Computed values

Experiment gives InBr (Cmcm) a density of 4.96 g/cm³ (orthorhombic, 298 K). indium(I) bromide (space group Cmcm) was studied in r2SCAN+rVV10, where its mass per unit volume equals 5.20 g/cm³ and its E_coh per atom equals 2.81 eV/atom. Within r2SCAN+rVV10, BaCaAc2Te4 (space group R-3m) is found to have a minimum plasma energy over polarizations of 3.30 eV, a fraction of incident solar radiation absorbed by a flat surface of 62 % and a −ε′/ε″ (800 nm) of 0.48. Within time-dependent LDA, CaGd2Al2O7 (space group I4/mmm) is found to have an energy of the dominant peak in the electron energy-loss spectrum from time-dependent DFT of 34.1 eV. NbTeI (space group R3m) was studied in r2SCAN+rVV10 with independent particles and G0W0's gap, at long wavelengths, where its static birefringence Δn (IPA) equals 0.799 and its index of refraction n(λ → ∞) at the independent-particle level equals 3.63. CuAlCl4 (space group I-4) was studied in r²SCAN (remark: without LO-TO splitting), where its top zone-centre optical mode equals 476 cm-1. Measurements on TiO2 (rutile, P42/mnm) find a highest zone-centre phonon of 826 cm⁻¹ (Raman). titania (space group P2/m) was studied in r²SCAN (remark: without LO-TO splitting), where its top zone-centre optical mode equals 820 cm-1. Cs3LaI4Br2 (space group P-4) was studied in r2SCAN+rVV10 (remark: without LO-TO splitting), where its top zone-centre optical mode equals 160 cm-1. KZnScSe3 (space group P21/m) was studied in r2SCAN+rVV10, where its average volume per atom equals 26 Å³ per atom. Within a learned potential, on a structure that the potential relaxed and DFT didn't, Na2Ti4C3F3 (space group P-3m1) is found to have a V_MLIP (MLIP-relaxed geometry, not DFT-relaxed) of 11.03 Å³ per atom, a ΔEf with both energy and relaxation from an ML potential instead of DFT of -1.751 eV/atom and a MLIP energy above competing phases (MLIP-relaxed structure, no DFT relaxation) of 152 meV/atom. Within GGA-PBE, Rb2SnAs2 (space group Ibam) is found to have a calculated smallest direct gap of 0.94 eV. SrCu2Zn (space group R-3m) was studied in GGA-PBEsol, where its total magnetic moment per atom equals 0.0 μB/atom. Within HSE06, potassium thioantimonate (space group Cmc21) is found to have a calculated Eg of 3.4 eV. Within r²SCAN, Li2Sb (space group Fm-3m) is found to have a photon-energy span of the optically clear window above the lowest-lying plasmon mode of 1.39 eV, a width of the photon-energy range with indefinite permittivity of 0.00 eV, a metric chroma (C*) of 97, a CIE L* of 77, a redness (a*) of 1 and a b* of 97. InAlO3 (space group R-3) was studied in r²SCAN, where its me* equals 0.31 m_e. Within r²SCAN, MgPdPb (space group F-43m) is found to have a minimum plasma energy over polarizations of 7.05 eV, a fraction of incident solar radiation absorbed by a flat surface of 26 %, a −ε′/ε″ (532 nm) of 1.07, a reflectivity R(λ = 532 nm) of 55 % and a daylight transmittance at a film thickness of 10 nm of 65 %. HfAl2B6 (space group P6/mmm) (wavelength: 555, thickness: 10) was studied in PBEsol, from the optical spectrum, where its plasma frequency ωp of the free electrons equals 5.84 eV. Mg3(BO3)2 (space group Pnnm) was studied in r²SCAN, where its total magnetic moment per atom equals 0.0 μB/atom. As measured, ZnSiAs2 (I-42d) has an electronic permittivity of 10.475 (along c). Within r²SCAN, chalcopyrite zinc silicon arsenide (space group I-42d) is found to have a r2SCAN electronic dielectric constant of 11.02. Zr2MoO4(PO4)2 (space group Pbcn) was studied in r²SCAN, where its total magnetic moment per atom equals 0.0 μB/atom. TlPt3O4 (space group Fm-3m) was studied in HSE06, where its calculated smallest direct gap equals 2.39 eV. KMn2SbSe (space group I4mm) was studied in r²SCAN, where its electron effective mass for density of states calculations equals 2.10 m_e, its electron effective mass in the lightest direction equals 1.27 m_e, its heaviest principal electron mass equals 1.61 m_e, its vertical energy gap from the conduction band edge to the next band up equals 0.24 eV, its m*_DOS,h equals 1.63 m_e and its smallest principal effective mass of holes equals 0.28 m_e. Ca3Ga2N4 (space group C2/c) was studied in HSE06, where its calculated Eg equals 3.2 eV. BaCuO3 (space group Pm-3m) was studied in r2SCAN+rVV10 (remark: the magnetic order is undecided), where its total magnetic moment per atom equals 0.1 μB/atom. SnAs3 (space group R-3m) was studied in phonons alone in r2SCAN, at 300 K, where its r2SCAN electron mean free path at room temperature equals 10.5 nm. Within GGA-PBEsol, Ba2Bi3 (space group Immm) is found to have a mean linear thermal expansion coefficient at room temperature (full QHA, PBEsol) of 20.9 ppm/K, a PBEsol percentage of the other modes' thermal expansion cancelled at room temperature by phonons that stiffen on expansion of 0.0 % and an adiabatic compression heating coefficient at room temperature calculated with PBEsol of 14.9 K/GPa. bismuth tribromide (space group R-3) was studied in HSE06, where its calculated smallest direct gap equals 3.52 eV and its calculated Eg^SOC equals 2.60 eV. LaBi3S6 (space group P21/c) was studied in r2SCAN+rVV10, where its low-frequency dielectric constant equals 46. Within r²SCAN, Ni3RhH4 (space group Pm-3m) is found to have a maximum atomic magnetic moment μ_max of 0.22 μB, a saturation magnetization of 0.17 T, a spin polarization ratio at the Fermi energy (absolute value) of 53 % and an energy advantage of parallel spin alignment over the best alternative arrangement of 1 meV per magnetic atom. NaBeSnF7 (space group P21/c) was studied in r2SCAN+rVV10, where its decomposition energy ΔEd (compound minus competing phases) equals 39 meV/atom. L12 TiIr3 (space group Pm-3m) was studied in r²SCAN, where its electrical resistivity at 300 K equals 13 uOhm cm. Within r2SCAN+rVV10, Cs3Au3Sb2 (space group R-3m) is found to have a low-frequency dielectric constant of 13. In experiments on Bi2S3 (Pnma), the band gap is 1.3 eV (298 K). Within GW (G0W0@r2SCAN), bismuth trisulfide (space group R-3m) (start: r²SCAN) is found to have a calculated Eg of 1.3 eV.